First-principles data

TlGaSeTe, As dopant on a Te site (AsTe) in a sheet, 25% As doping
functional: PBE+D3(BJ)
remark: doubtful
vacuum work function: 4.84 eV

HfZrTi2O8 (Imm2)
functional: GLLB-SC
calculated bandgap: 4.56 eV

InTe (P6₃/mmc, hexagonal), nanosheet, layer count 1
functional: PBE+D3(BJ)
average nearest-neighbor distance: 2.825 Å
distance between the outermost atomic planes: 5.606 Å
a-axis lattice constant: 4.312 Å

rock-salt LiCl (Fm3̄m, cubic), (001) face, 10.2-Å-thick slab
functional: HSE06@PBE
ionization potential: 8.04 eV

Li7Ag2N3 (R-3m)
functional: DFT (PBE)
a-axis lattice constant: 6.338 Å
length of lattice vector c: 12.22 Å
theoretical density: 3.589 g/cm^3
average nearest-neighbor distance: 2.057 Å
avg. distance from Ag to its 2 NNs: 2.094 Å

Sn₃SSe₅ (P3m1, trigonal), Bi dopant on a Sn site (BiSn) (site 3 of 3), sublattice concentration 1/12
functional: RPBE+D3
remark: doubtful: the moment doesn't fit the electron count, so bands are partly filled on this k-mesh
total spin moment per cell: 0.556 Bohr magnetons
largest atomic spin magnetic moment: 0.045 Bohr magnetons

h-TiAl₂
functional: r²SCAN+D3(BJ)-ATM
volume: 15.5 Å³ per atom
experiment: volume 16.09 Å³/atom (diffraction)

IrCoGeSi (P2₁, monoclinic)
functional: DFT (PBEsol)
B0: 226 GPa